Calculated properties

orthorhombic MgVO3 (No. 63) by HSE => calculated electronic band gap 4.20 eV
tetragonal ZrPd2Au (No. 139) by r²SCAN => DOS at EF 0.33 per eV per atom
Mg6Pd5Zn (Immm) by r²SCAN => reflectivity for light of wavelength 450 nm 58 %, reflectivity for light of wavelength 550 nm 65 %, reflectivity for light of wavelength 633 nm 77 %, reflectivity for light of wavelength 650 nm 80 %
trigonal MnPd2O6 (No. 162) by r2SCAN+rVV10 => formation energy relative to the convex hull 70 meV atom⁻¹, cohesive energy 4.23 eV atom⁻¹, ρ 6.13 g/cm3
Ti2NiB2 (P4/mbm) by r²SCAN => imaginary dielectric function ε2 (interband only) at 3 eV 16, imaginary dielectric function ε2 (interband only) at 5 eV 9.9
tetragonal AgIn2Se4 (No. 111) by r2SCAN+rVV10 => enthalpy of formation -0.44 eV atom⁻¹
tetragonal BaPt2Al2 (No. 139) by r²SCAN (remark: metallic, and in good metals electrons carry most of the heat) => electronic thermal conductivity LσT at 300 K (Wiedemann–Franz) 49 W/mK, B/G 2.23, longitudinal wave velocity 3.14 km s⁻¹, shear wave velocity 1.66 km s⁻¹, average acoustic velocity 1.86 km s⁻¹, Debye temperature (ΘD) 198 K, κph,min 0.46 W/mK
orthorhombic Pt6Cu5B (No. 71) by r²SCAN => imaginary dielectric function ε2 (interband only) at 0.5 eV 78, imaginary dielectric function ε2 (interband only) at 0.75 eV 50, imaginary dielectric function ε2 (interband only) at 1 eV 35, imaginary dielectric function ε2 (interband only) at 1.25 eV 27, imaginary dielectric function ε2 (interband only) at 1.5 eV 23, imaginary dielectric function ε2 (interband only) at 2 eV 22
L21 Pd2MnAl by r²SCAN => calculated electronic band gap 0.00 eV
Rb3NaAu2Sb2 (Pm) by r2SCAN+rVV10 => number of electrons in occupied 4p states per Rb atom 6.0, centre of gravity of the occupied Rb 4p states with respect to the top of the valence band -11.93 eV, number of electrons in occupied 5d states per Au atom 9.8, centre of gravity of the occupied Au 5d states with respect to the top of the valence band -3.67 eV, number of electrons in occupied 5s states per Sb atom 1.7, centre of gravity of the occupied Sb 5s states with respect to the top of the valence band -8.41 eV
tetragonal La4Mg3Co (No. 123) by r²SCAN => unscreened free-carrier plasma energy ħω_p 3.00 eV, minimum principal-axis bare plasma energy ħω_p,min 2.28 eV, energy of the lowest-lying plasmon 10.82 eV, plasmonic FOM (−Re ε/Im ε) at 633 nm 0.22, fraction of incident sunlight absorbed by an opaque specimen 40 %, luminous transmittance of a 10 nm thick film 25 %
rhombohedral Sc2SbTe (No. 160) by r2SCAN+rVV10 => number of electrons in occupied 5s states per Te atom 1.7, occupied Te 5s band center relative to the Fermi level -12.29 eV, number of electrons in occupied 5p states per Te atom 4.7, occupied Te 5p band center relative to the Fermi level -3.93 eV
hexagonal CdTe (cadmium telluride) (No. 181) by GW (G₀W₀@r2SCAN) => calculated electronic band gap 1.04 eV [expt.: CdTe (F-43m): band gap = 1.49 eV (300 K)]
orthorhombic Fe3Pt13 (No. 38) by r²SCAN => bulk elastic modulus 245 GPa
tetragonal TiPdPtZn (No. 119) by r²SCAN => ρλ along the worst axis 87.6 ×10⁻¹⁶ Ω m²
rhombohedral cuprous ferrite by r2SCAN+U => bulk elastic modulus 161 GPa [expt.: bulk modulus = 148 GPa (powder, high-pressure X-ray diffraction)]